DFT results

According to optB86b-vdW, La3YLu2Se3S3 in Cm, monoclinic (remark: doubtful: it includes the strain energy of another functional's geometry) has a formation energy from the elements of -2.07 eV atom⁻¹.
At the TM level, KYSeS in C2/m, monoclinic shows a formation energy from the elements of -1.89 eV atom⁻¹.
According to HSE06, Cu3Pt in Pmm2, orthorhombic (remark: doubtful: it includes the strain energy of another functional's geometry) has a formation energy from the elements of -0.14 eV atom⁻¹. Experiment gives Cu3Pt (Pm-3m) a formation enthalpy of -43.2 kJ/mol.
According to HSE06, CaNi4SiP2 in P4/mmm, tetragonal has a formation energy from the elements of -0.69 eV atom⁻¹.
At the optB88-vdW level, Zr2PdAu3 in P4mm, tetragonal shows a formation energy from the elements of -0.68 eV atom⁻¹.
At the vdW-DF2 level, Cd3ZnSe2Te2 in P3m1 shows a formation energy from the elements of -0.54 eV atom⁻¹.
According to r2SCAN, Sr2CdSb2 in Cmc2_1, orthorhombic has a formation energy from the elements of -1.04 eV atom⁻¹.
At the PBEsol level, WCo in P4/mmm, tetragonal shows a formation energy from the elements of 0.01 eV atom⁻¹.
At the HSE06+D3(BJ) level, Pd3TeS5 in Cm, monoclinic shows a formation energy from the elements of -0.34 eV atom⁻¹.
At the PBEsol level, CdAlAsSe in R3m, rhombohedral shows a formation energy from the elements of -0.49 eV atom⁻¹.
At the WC level, CdGaPSe in R3m, rhombohedral (remark: doubtful: it includes the strain energy of another functional's geometry) shows a formation energy from the elements of -0.41 eV atom⁻¹.
According to HSE06, eta-Ti3N2 has a formation energy from the elements of -1.62 eV atom⁻¹.
According to PBEsol, CsBrCl2 in R-3m has a formation energy from the elements of -1.22 eV atom⁻¹.
According to SCAN, GeTe3 in P4/mmm, tetragonal has a formation energy from the elements of 0.04 eV atom⁻¹.
At the HSE06 level, Ba2CdIn2O6 in C2/m, monoclinic shows a formation energy from the elements of -1.63 eV atom⁻¹.
At the LDA level, Ba2SrSO6 in Fm-3m, cubic shows a formation energy from the elements of -2.58 eV atom⁻¹.
At the r2SCAN+D3(BJ) level, Al6P2As3Sb in P3m1 (remark: doubtful: it includes the strain energy of another functional's geometry) shows a formation energy from the elements of -0.54 eV atom⁻¹.
According to LDA, C2HgN2Te2 in P2_1/c, monoclinic (remark: doubtful: it includes the strain energy of another functional's geometry) has a formation energy from the elements of 0.56 eV atom⁻¹.
At the MACE-MPA-0 (machine-learned potential) level, Zr2Hf3Ir in R-3m shows a formation energy from the elements of -0.36 eV atom⁻¹.
According to WC, tin(IV) sulfide in Pbcn, orthorhombic (remark: doubtful: it includes the strain energy of another functional's geometry) has a formation energy from the elements of -0.28 eV atom⁻¹. As measured, SnS2 (P-3m1) has a formation enthalpy of -154 kJ/mol (298 K).
At the r2SCAN+D3(BJ)-ATM level, Cu2Ga2STe3 in C2 (remark: doubtful: it includes the strain energy of another functional's geometry) shows a formation energy from the elements of -0.41 eV atom⁻¹.
At the RPA@r2SCAN level, GeSiO4 in Cmmm shows a formation energy from the elements of -2.39 eV atom⁻¹.
At the HSE06+D3(BJ) level, W4S7Se in Cm shows a formation energy from the elements of -0.97 eV atom⁻¹.
At the HSE06 level, LiBa2CuBi2 in P-6m2, hexagonal (remark: doubtful: it includes the strain energy of another functional's geometry) shows a formation energy from the elements of -0.86 eV atom⁻¹.
At the SG4 level, Cu4Zr2Se5S in Cm shows a formation energy from the elements of -0.76 eV atom⁻¹.
According to PET-OMat-S (machine-learned potential), CaPtCu2 in R3m, rhombohedral has a formation energy from the elements of -0.37 eV atom⁻¹.
At the PBEsol level, niobium monotelluride in P6_3/mmc, hexagonal shows a formation energy from the elements of -0.19 eV atom⁻¹.
According to TM, Na2AgAuSe2 in P-6m2, hexagonal has a formation energy from the elements of -0.49 eV atom⁻¹.
According to PET-OMAD-S+D3(BJ) (machine-learned potential), CdHg4Se5 in I-4m2, tetragonal has a formation energy from the elements of -0.20 eV atom⁻¹.
At the vdW-DF3-opt2 level, HfPt2S6 in R-3, rhombohedral shows a formation energy from the elements of -0.84 eV atom⁻¹.
According to RPA@r2SCAN, NaMgP in P4/nmm has a formation energy from the elements of -0.80 eV atom⁻¹.
At the LDA level, In3Ga2P5 in Imm2 (remark: doubtful: it includes the strain energy of another functional's geometry) shows a formation energy from the elements of -0.28 eV atom⁻¹.